crystal; space group; system; experiment; theory; remark; result
NbPdGa; Fmm2; -; -; HISS; -; calculated VBM–CBM gap 0.00 eV
Fe1 Nb1 Ta1; Imma; -; -; AM05; doubtful: it includes the strain energy of another functional's geometry; E_f -0.02 eV per atom
InGaAl2N4; C2/m; at 5 GPa; -; DD-RSH-CAM; -; calculated smallest valence-to-conduction band gap at the same k-point 4.077 eV
Bi1 Hf2 Na1 O6; Imm2; -; -; DFT-PBEsol; -; average volume per atom 13.1 Å³ per atom
Ba1 Ca1 Se2; P63/mmc; keeping the BaCaS2 lattice; -; DFT (LDA); -; calculated VBM–CBM gap 1.40 eV
Cs1 K1 Li2 S2; P4mm; -; -; DFT-PBEsol; -; Debye temperature Θ_D from the average sound velocity 247.5 K
TaIr; Cmcm; -; TaIr (Pmma): volume 15.47 Å³/atom (diffraction); DFT (r2SCAN); -; average volume per atom 16.4 Å³ per atom
As1 Cl5 Rb2; I4mm; -; -; DFT-PBEsol; -; "lowest zone-center optical phonon frequency (negative if imaginary) 35.82 cm^-1; average ε_∞ 3.034; directionally averaged long-wavelength refractive index 1.742; birefringence (n_e − n_o) -0.163"
MnTiNbAu; P4mm; -; -; DFT-PBEsol; -; calculated VBM–CBM gap 0.00 eV
BaCoPtP2; I-4m2; on the lattice of BaCoNiP2; -; vdW-DF2; -; "near-Fermi-level density of states (DOS, window half-width ≈ 0.2 eV) 0.688 states/eV per atom; spin polarization near E_F 12.85 %; maximum site-projected spin moment 1.071 μ_B"
Ca3 Cd2; P-3m1; -; -; r²SCAN+SOC; -; average volume per atom 32.6 Å³ per atom
Au1 Zn1 Zr2; Pmmm; -; -; HISS+SOC; -; calculated VBM–CBM gap 0.00 eV